{"formula": "HfSSe", "sg": "P3m1", "case": "+2% uniaxial strain along [11-20], other dimensions held", "xc": "PBE+D3(BJ)", "wavenumber of the lowest-lying optical phonon at the Brillouin zone centre (negative if imaginary) [cm⁻¹]": 108.7}
{"formula": "Se4SnTi", "sg": "P3m1", "case": "ε_[0001] = +0.75%, uniaxial", "xc": "PET-MAD-S 1.6+D3(BJ) (machine-learned potential)", "wavenumber of the lowest-lying optical phonon at the Brillouin zone centre (negative if imaginary) [cm⁻¹]": 19.82}
{"formula": "Ge5Sn3", "sg": "P3m1", "case": "+1% equibiaxial strain in (0001)", "xc": "PET-OMat-S (machine-learned potential)", "volume per atom [Å^3/atom]": 29.0}
{"formula": "LaLuO2S", "sg": "P3m1", "xc": "DFT (PBE)", "remark": "doubtful", "static k value": 14.9}
{"formula": "BiS3Sb", "case": "2D sheet", "xc": "DFT (PBEsol)", "computed Eg [eV]": 0.76}
{"formula": "CCa3Te", "sg": "Pm-3m", "case": "ε = -2.25% along [001], all other strain components zero", "xc": "PET-MAD-S 1.6 (machine-learned potential)", "wavenumber of the lowest-lying optical phonon at the Brillouin zone centre (negative if imaginary) [cm⁻¹]": 89.50}
{"formula": "AlGa2N4Y", "sg": "Cm", "case": "at the lattice parameters of YScGa2N4", "xc": "HSEsol", "computed Eg [eV]": 1.91}
{"formula": "rock salt scandium(III) nitride", "case": "ε_[110] = -2.4%, uniaxial", "xc": "PET-OMat-S (machine-learned potential)", "volume per atom [Å^3/atom]": 11.4, "observed": "unstrained ScN (Fm-3m): volume 11.46 Å³/atom (diffraction)"}
{"formula": "InGa3O6", "sg": "Cm", "xc": "vdW-DF2", "formation energy from the elements [eV atom⁻¹]": -1.74}
{"formula": "MoSeTe", "sg": "R3m", "case": "-2.4% equibiaxial strain in (0001)", "xc": "DFT (LDA)", "volume per atom [Å^3/atom]": 21.4}
{"formula": "AlGaTi2", "sg": "Pmm2", "case": "ε_[100] = +3%, uniaxial", "xc": "PET-OMat-S (machine-learned potential)", "strain energy Es [meV atom⁻¹]": 5.198, "σ (uniaxial, tension positive) [GPa]": 3.298}
{"formula": "sylvanite AgAuTe4", "case": "ε_[010] = -0.75%, uniaxial", "xc": "DFT (PBEsol)", "remark": "without LO-TO splitting", "maximum zone-center phonon frequency (no LO-TO splitting) [cm⁻¹]": 168, "observed": "unstrained AgAuTe4 (P2/c): highest zone-centre phonon 158 cm⁻¹ (300 K, polarized Raman)"}
{"formula": "BaCrSb2", "sg": "I4/mmm", "xc": "DFT (PBE)", "cell parameter a [Å]": 4.408, "c lattice constant [Å]": 25.07, "density ρ [g/cm³]": 5.902, "average distance from each atom to its closest neighbor [Å]": 3.043, "d_min(Sb–first shell) [Å]": 2.748, "longest Sb–neighbour distance in the first coordination sphere [Å]": 3.117}
{"formula": "TaVO5", "sg": "Pmn21", "xc": "DFT (PBE)", "cell parameter a [Å]": 3.756, "b-axis length [Å]": 3.981, "c lattice constant [Å]": 12.48, "density ρ [g/cm³]": 5.551, "average distance from each atom to its closest neighbor [Å]": 1.788, "d_min(O–first shell) [Å]": 1.598}
{"formula": "MnCoSn2", "sg": "P6/mmm", "xc": "DFT (PBEsol)", "maximum atom-resolved spin moment [μ_B]": 2.180}
{"formula": "HfMn2O4", "sg": "P4122", "xc": "DFT (r2SCAN)", "maximum atom-resolved spin moment [μ_B]": 4.500}
{"formula": "BrClCo", "case": "2D sheet", "xc": "DFT (r2SCAN)", "remark": "without LO-TO splitting", "maximum zone-center phonon frequency (no LO-TO splitting) [cm⁻¹]": 249}
{"formula": "δ′-Ti2N", "sg": "I41/amd", "case": "-2.4% biaxial strain in the (001) plane", "xc": "revTPSS", "computed Eg [eV]": 0.00}
{"formula": "Sr2OI2", "sg": "Ibam", "case": "+1% biaxial strain in the (100) plane, other dimensions held", "xc": "DFT (PBE)", "average distance from each atom to its closest neighbor [Å]": 2.818, "d_min(Sr–first shell) [Å]": 2.405, "longest Sr–neighbour distance in the first coordination sphere [Å]": 2.405}
{"formula": "MoS4W", "sg": "P-6m2", "case": "+3% (0001) biaxial strain, out-of-plane dimension fixed", "xc": "GFN1-xTB (tight binding)", "remark": "doubtful: it relaxed to a cell whose proportions differ from the given one's by over 8%", "direction-averaged hole mass mh (harmonic mean) [m_0]": 0.687, "strain energy Es [meV atom⁻¹]": 20.11, "mean in-plane stress σ∥ (positive = tensile) [GPa]": 5.858}
{"formula": "CrTi2HfN4", "sg": "P2/m", "case": "-0.8% biaxial strain in the (001) plane", "xc": "PET-OMat-S (machine-learned potential)", "strain energy Es [meV atom⁻¹]": 1.654, "mean in-plane stress σ∥ (positive = tensile) [GPa]": -3.344}
{"formula": "Zn5S2Se2Te", "sg": "R3m", "case": "-0.8% biaxial strain in the (0001) plane", "xc": "Stillinger-Weber (force field)", "strain energy Es [meV atom⁻¹]": 1.615, "mean in-plane stress σ∥ (positive = tensile) [GPa]": -1.426}
{"formula": "CdGdHgPt", "sg": "F-43m", "case": "ε_[111] = +0.8%, uniaxial", "xc": "SevenNet-l3i5 (machine-learned potential)", "volume per atom [Å^3/atom]": 22.2}
{"formula": "MgO2Zn", "sg": "R-3m", "xc": "PBE+D3(BJ)", "total-energy difference E − E_R3m [meV atom⁻¹]": -106.6}